Simulation summary

compound; symmetry; system; theory; remark; result; experiment
NaCdBi; F-43m; -; DFT-PBEsol; -; "mean linear thermal expansion at 300 K in the full quasi-harmonic approximation by PBEsol 25.8 10⁻⁶/K; share of the other modes' expansion at 300 K that stiffening modes cancel, by PBEsol 0.0 %; adiabatic warming under pressure at 300 K by PBEsol 14.1 K/GPa"; -
Li₂CoO₃; Immm; -; r2SCAN+U; -; formation energy -1.60 eV/atom; -
GaAlCl₆; P312; -; DD-RSH-CAM with spin-orbit coupling; -; theoretical excess of the least direct gap over the band gap by DD-RSH-CAM 0.04 eV; -
Au₄Sn₅; I4/m; wavelength: 633, thickness: 10; DFT-PBEsol; -; "chroma C* 1; share of sunlight that a flat surface absorbs 25 %; transmittance of daylight through a film 10 nm thick 17 %; width of the hyperbolic range of photon energy 0.00 eV; contrast of the reflectance between polarisations at 633 nm 10 points; mean absorption of a small sphere in water from 400 to 700 nm 11.2 μm² per μm³"; -
Ba₂SnPoO₆; Fm-3m; -; DFT-HSE06; -; "theoretical least direct gap 3.84 eV; density 7.49 g/cm³"; -
Mg₂IrH₄; Imm2; -; DFT-r2SCAN; -; net magnetic moment 0.00 μB/atom; -
Sr₂BrCl₃; Pn-3m; -; r2SCAN, of the electrons alone; -; "birefringence 0.000; refractive index 1.697"; -
Li2MgIn; Fm-3m; -; r2SCAN, from the optical spectrum; -; plasma energy of the free electrons 6.72 eV; -
Ca2OsSiI; R3m; wavelength: 633, thickness: 10; r2SCAN, from the optical spectrum; -; plasma energy of the free electrons 3.83 eV; -
monoclinic ScOF; -; -; DFT-r2SCAN; -; "holes' distance to the next band at their edge 0.00 eV; electrons' least distance to the next band, among the states near their edge 0.02 eV; holes' least distance to the next band, among the states near their edge 0.00 eV; mean mass of the heavier carrier in r2SCAN 3.41 mₑ; ratio of the heavier carrier's mean mass to the lighter one's in r2SCAN 1.89"; -
LiScCu₂; Fm-3m; -; DFT-PBE; -; volume 15.4 Å³/atom; -
Li₂PbGeS₄; I-42m; -; DFT-r2SCAN; -; mean mass of the heavier carrier 0.63 mₑ; -
Cs₂NiP₂; Cmcm; -; DFT-r2SCAN; -; theoretical least direct gap 0.91 eV; -
trigonal K₂GeF₆; -; -; HSE06+D3; -; theoretical band gap 8.84 eV; -
BaSrO₂; P6₃/mmc; -; DFT-HSE06; -; net magnetic moment 0.00 μB/atom; -
Mg₂SeS; P-4m2; -; DFT-r2SCAN; -; "density 2.71 g/cm³; energy above competing phases 26 meV/atom; cohesive energy 3.77 eV/atom"; -
BaHgO2; R-3m; -; r2SCAN+rVV10; -; volume 23.4 Å³/atom; BaHgO2 (P6322): volume 20.59 Å³/atom (diffraction)
GaO(OH); R3m; -; DFT-PBEsol; -; formation energy -1.65 eV/atom; GaO(OH) (Pnma): formation enthalpy -705.1 kJ/mol, or -1.827 eV/atom (powder, from solubility measurements and heat-capacity entropy)
CdI2-type ZrTe₂; -; -; r2SCAN+D4; -; net magnetic moment 0.00 μB/atom; -
ZnGeTeO₆; P312; -; DFT-r2SCAN; -; theoretical band gap 2.70 eV; -
Pd₉HgTlPb; I4mm; -; DFT-r2SCAN; -; "density 13.17 g/cm³; energy above competing phases 16 meV/atom; cohesive energy 3.75 eV/atom; states at Fermi level 0.56 per eV per atom"; -
Na3Ir(NO2)6; R-3m; -; DFT-r2SCAN; -; net magnetic moment 0.00 μB/atom; -
KSrCu; P-3m1; -; DFT-PBEsol; -; net magnetic moment 0.00 μB/atom; -
BaCO3; R3m; -; DFT-r2SCAN; without LO-TO splitting; highest zone-center phonon frequency 1412 cm-1; BaCO3 (Pnma): highest zone-centre phonon 1520 cm⁻¹ (unpolarised Raman)